tetragonal MoOS in P4/nmm by PBE+D3(BJ) => bulk modulus 86 GPa
TaWRe2P4 in Amm2 by PET-OMat-S (machine-learned potential) => bulk modulus 215 GPa
NaSb in P21/c by GGA-PBEsol => bulk modulus 22 GPa
monoclinic BiAl3As2O12 in C2 by SevenNet-l3i5 (machine-learned potential) => bulk modulus 27 GPa
ZrSiTe in P4/nmm by GGA-PBEsol => bulk modulus 74 GPa; vs measured: bulk modulus = 40.9 GPa (single crystal, high-pressure single-crystal X-ray diffraction)
Cd4SSeTe2 in R3m by PET-OMat-S+D3(BJ) (machine-learned potential) => bulk modulus 45 GPa
Li3Au in Fm-3m by PET-MAD-S 1.6 (machine-learned potential) => bulk modulus 37 GPa
monoclinic In4S3Se3 in P2/m by SevenNet-0+D3(BJ) (machine-learned potential) => bulk modulus 39 GPa
trigonal Mo2W2S7Se in P3m1 by SevenNet-l3i5+D3(BJ) (machine-learned potential) => bulk modulus 59 GPa
cubic LaB6 in Pm-3m, keeping the YB6 lattice by BLYP => bulk modulus 196 GPa; vs measured: unstrained LaB6 (Pm-3m): bulk modulus = 170 GPa (single crystal, 200 K, ultrasonic)
YSe in Fm-3m, on the lattice of YS by DFT-LDA => bulk modulus 159 GPa; vs measured: YSe (Fm-3m): bulk modulus = 82 GPa (powder, high-pressure energy-dispersive XRD)
trigonal Mg2BaSb2 in P-3m1 by GGA-PBE => bulk modulus 36 GPa
B2 FeCo in Pm-3m by EAM (force field) => bulk modulus 188 GPa; vs measured: bulk modulus = 188 GPa (300 K)
tetragonal SnMgSeTe in P4/mmm by PET-MAD-S 1.6 (machine-learned potential) => bulk modulus 49 GPa
cubic perovskite AlYO3 by optB88-vdW => bulk modulus 206 GPa; vs measured: AlYO3 (Pnma): bulk modulus = 192 GPa (isothermal equation of state from diffraction to 8.8 GPa)
trigonal ZnMgSe2 in P3m1 by PET-OMat-S+D3(BJ) (machine-learned potential) => bulk modulus 55 GPa